formula, space group, case, lab value, functional, remark, result
FeCo4(110), "I4/mmm, #139", 5.3 Å thin film, -, DFT (PBE), -, work function 4.59 eV
TaMo3N4, "P-3m1, #164", -, -, DFT (PBEsol), -, E_form -0.72 eV atom⁻¹
Zn5SSe2Te2(11-20), "R3m, #160", 6.1 Å thin film, -, DFT (PBEsol), -, specific surface energy 0.35 J m⁻²
wurtzite InP, P63mc, -, "InP (P63mc): band gap = 1.42 eV (nanostructure, 300 K, photoluminescence)", HSEsol, -, computed maximum gap around the Fermi energy 1.411 eV; computed highest occupied to lowest unoccupied eigenvalue gap 1.411 eV
In2SeS, "Cm, #8", -, -, HSE06@PBE, -, computed E_g^dir 2.068 eV
SnF2(001), "P41212, #92", 10.6 Å thin film, -, HSE03, -, electron affinity (EA) 2.09 eV
HfTiS2Se2, -, "Cl substituting for S in a sheet, 1 in 12", -, r2SCAN meta-GGA, -, cell length a 3.606 Å; unit cell dimension b 6.257 Å; distance between the outermost atomic planes 3.123 Å; ⟨d⟩ from the doped site to its 3 NNs 2.672 Å; ΔA_atom/A_atom 0.061 %
Sb2S3, -, 2D form, -, r2SCAN meta-GGA, doubtful, hole conductivity effective mass (directional harmonic mean) 1.771 m_0
TiZr(100), "Pmmn, #59", 10.7 Å thin film, -, DFT (PBE), -, work function 2.61 eV
GaAlN2(11-20), "P3m1, #156", 4.8 Å thin film, -, DFT-LDA, doubtful: it includes the strain energy of another functional's geometry, specific surface energy 2.34 J m⁻²
WMo2, I4/mmm, "(110) surface, 6.6 Å film", -, DFT (PBEsol), -, mean nearest-neighbour (NN) spacing 2.649 Å; z_max − z_min of the slab's atomic positions 4.310 Å; smallest interatomic separation 2.637 Å
KRb3Se2Br6Cl6, "R3m, #160", -, -, r²SCAN+D3(BJ), doubtful: the cell and its end members may not have kept one structure, mixing enthalpy with respect to R-3m K2SeBr3Cl3 and R-3m Rb2SeBr3Cl3 0.411 meV per atom
SnS2, -, "neutral point defect V_S in a sheet, simulation box of 36 atoms", -, DFT (PBEsol), -, ionization potential 5.84 eV
half-Heusler NbFeSb(110), -, 4.2 Å thin film, -, r2SCAN meta-GGA, doubtful: the gap is so narrow that the bands may be crossed or inverted, computed E_g^dir 0.228 eV
LuAl3(0001), "P63/mmc, #194", 6.9 Å thin film, -, DFT (PBEsol), -, specific surface energy 1.34 J m⁻²
HfTeS, -, sheet, -, revPBE, doubtful: it includes the strain energy of another functional's geometry, enthalpy of mixing from the two-dimensional end members HfS2 and HfTe2 of the same structure type 20.61 meV per atom